Computed values

Compound; Symmetry; System; observed; Method; Remark; Result
Ag2CdSiSe2S2; C2; (100) surface; -; r2SCAN+rVV10; -; "electron affinity χ from a semilocal functional 4.05 eV; ionization potential (semilocal DFT) 5.17 eV"
V3InO9; #15; -; -; r2SCAN+U; -; "density 3.14 g cm⁻³; formation energy ΔE_cp relative to the most competing phases 3 meV/atom"
AlMoZr; #38; -; -; r2SCAN; -; bulk modulus B 152 GPa
RhRu6Ta5; #71; (100) surface plane; -; r2SCAN; -; surface formation energy 2.8 J/m^2
V2SnO6; #162; -; -; r2SCAN+rVV10; -; "max. atomic moment 0.76 μ_B; magnetization 0.25 T; E(lowest non-FM order) − E(FM) 19 meV per magnetic atom"
PtGe64; #166; Li_i center; -; a hydrogen-like model (on r2SCAN's band mass); a hydrogen-like estimate; "donor transition level below the conduction band minimum 0.00 eV; depth of the deepest CTL from the closest band edge 0.00 eV"
Ga16Ni7Ti6; #225; temperature: 1200; -; PET-MAD, by classical dynamics at 300 K; -; coefficient of linear thermal expansion (CLTE) at 300 K from MD simulations using a universal machine-learning potential 15.2 10⁻⁶/K
NiSrGe; #62; -; -; r2SCAN; -; net magnetic moment μ 0.0 μ_B/atom
AgMo26; #229; non-spin-polarized; -; r2SCAN; -; ΔE_f 0.1 eV per atom
delafossite AgLuO2; -; -; -; HSE06; -; calculated energy band gap 3.5 eV
lanthanum hexaboride (LaB6); #221; -; volume 10.26 Å³/atom (diffraction); r2SCAN; -; volume 10 Å³/atom
Zn11La; #141; (001) surface plane; -; r2SCAN; -; surface formation energy 1.2 J/m^2
SnHfY; #129; -; -; PBEsol; -; net magnetic moment μ 0.0 μ_B/atom
AlB2-type lutetium diboride; -; -; -; r2SCAN; -; elastic modulus 415 GPa
zinc thioaluminate (ZnAl2S4); #82; (101) surface plane; -; r2SCAN+rVV10; may be polar; surface formation energy 0.8 J/m^2
InNb6Ta; #200; (201) surface plane; -; r2SCAN; -; work function Φ 4.1 eV